tetragonal NaBH4 [P42/nmc, No. 137] | DFT-r2SCAN (remark: in the model cell's axes, which needn't be the real crystal's) | C11 44.2 GPa | C12 7.7 GPa | C13 12.0 GPa | C33 49.2 GPa | C44 9.9 GPa | C66 8.9 GPa
spessartine (Mn3Al2Si3O12) | DFT-r2SCAN | cohesion energy 6.04 eV/atom
rutile-type ZnF2 | HSEsol | volume 11.3 A^3/atom [lab value: volume = 11.55 Å³/atom (diffraction)]
B1 RbBr | r²SCAN+rVV10 | high-frequency relative permittivity 2.46 [lab value: electronic permittivity = 2.33 (rock-salt, square of optical refractive index)]
Rb2TeI6 [Fm-3m] | revTPSS | theoretical smallest direct gap 1.78 eV
trirutile CoTa2O6 | HSEsol | theoretical Eg 3.78 eV [lab value: optical gap = 3.22 eV (taking the gap as direct, at an unstated temperature, by diffuse reflectance, on a powder)]
orthorhombic BaI2 [Pnma] | PBE0 | theoretical Eg 5.10 eV
rutile CrO2 [P42/mnm] | vdW-DF3-opt2 | volume 9.4 A^3/atom [lab value: volume = 9.50 Å³/atom (diffraction)]